DFT results

c-boron phosphide by PBEsol (remark: without LO-TO splitting) => highest-frequency Γ mode without LO–TO splitting 811 cm-1 [experiment: highest zone-centre phonon 794 cm⁻¹ (zinc blende, 300 K, Raman scattering)]